| Compound | Space group | Case | Method | Remark | Result | experiment |
|---|---|---|---|---|---|---|
| 2H-BaNiO3 | P6_3/mmc, hexagonal | - | M06-SX | - | calculated energy gap 3.8 eV | - |
| IrMgRuSn | F-43m, cubic | - | DFT-HSE06 | - | mean density of states in a window of roughly ±0.2 eV centred on EF 0.216 states/eV per atom; Fermi velocity averaged over the Fermi surface 11.24 10⁵ m/s | - |
| Fe2Si2U | I4/mmm, tetragonal | (001) biaxial strain, ε = +1.5% | DFT-PBEsol | - | lattice parameter a 3.962 angstrom; lattice parameter c 9.065 angstrom; volumetric mass density 9.472 g/cc; avg. NN distance rNN 2.407 angstrom; shortest bond length from U to its first coordination sphere 3.010 angstrom; maximum first-shell U–neighbour separation r_max 3.347 angstrom | unstrained Fe2Si2U (I4/mmm): a = 3.945 Å |
| SnTe2 | P-6m2, hexagonal | - | rev-vdW-DF2 | - | E_form -0.1 eV/atom | - |
| Ag2Cu2InMgSc2 | P-4m2, tetragonal | - | DFT-HSE06 | - | volume per atom 18 Å³ per atom | - |
| Ca2Ge3Pd4Sc | P-4m2, tetragonal | - | DFT-HSE06 | - | calculated energy gap 0.0 eV | - |
| N7Ru3Ti2Zr2 | R3m, rhombohedral | (0001) biaxial strain, ε = -0.5% | DFT-HSE06 | - | calculated energy gap 0.0 eV | - |
| Cl6Cs2CuIr | Fm-3m, cubic | - | DFT-PBEsol | doubtful: the gap is so narrow that the bands may be inverted | me* 0.37 m0 | - |